In the lab, CoPt3 (Pm-3m) shows a volume of 14.06 Å³/atom (diffraction). PET-OMat-S (machine-learned potential) predicts that the Co-Pt compound CoPt₃ (R3̄m) has a volume of 14.6 Å³/atom.
Measurements on SeZn (P63mc) find a volume of 22.39 Å³/atom (diffraction). PET-MAD-S 1.6 (machine-learned potential) gives hexagonal SeZn a volume of 22.8 Å³/atom.
HSE03 gives SrAuIn₂Ge (strontium gold indium germanide) (I4mm) ([110] axis strained uniaxially by +1%) a volume of 25.0 Å³/atom.
rigid-ion Morse (force field) gives Ca₂MgO₃ (calcium magnesium oxide) (P3̄m1) a volume of 12.2 Å³/atom.
vdW-DF3-opt1 gives the Ti-Ni-Cu-Al compound TiNiCuAl (P6̄m2) a volume of 13.3 Å³/atom.
GFN1-xTB (tight binding) predicts that Ge3Sn (P3m1) has a volume of 26.1 Å³/atom.
MS2 predicts that W2Ru3Pt3 (P-6m2) has a volume of 14.2 Å³/atom.
r2SCAN+D3(BJ) gives Ga₂In₂S₃Se (P3m1) (pressure: 1.5 GPa) a volume of 23.6 Å³/atom.
hybrid DFT (HSE06) gives NaBiHf₂O₆ (sodium bismuth hafnium oxide) (Imm2) ([001] axis strained uniaxially by +2%) a volume of 13.4 Å³/atom.
SevenNet-0 (machine-learned potential) gives the Y-Zn-In compound Y₃Zn₂In (P4/mmm) a volume of 24.2 Å³/atom.
r2SCANh gives Cs₃Au₂Br (cesium gold bromide) (Immm) a volume of 48.7 Å³/atom.
MACE-MPA-0 (machine-learned potential) predicts that Ca₂LaFeO₆ (calcium lanthanum iron oxide) (Fm3̄m) (remark: not the ground state) has a volume of 13.9 Å³/atom.
rev-vdW-DF2 predicts that the Cd-Al compound Cd₂Al (P6̄2m) has a volume of 21.1 Å³/atom.
DFT-PBEsol predicts that Cd₃HgSeTe₃ (Pmm2) has a volume of 32.6 Å³/atom.
MACE-MPA-0+D3(BJ) (machine-learned potential) predicts that CaMgO₂ (calcium magnesium oxide) (P4/nmm) has a volume of 12.9 Å³/atom.
PET-OMat-S (machine-learned potential) predicts that NiCuAg3 (Cm) has a volume of 15.1 Å³/atom.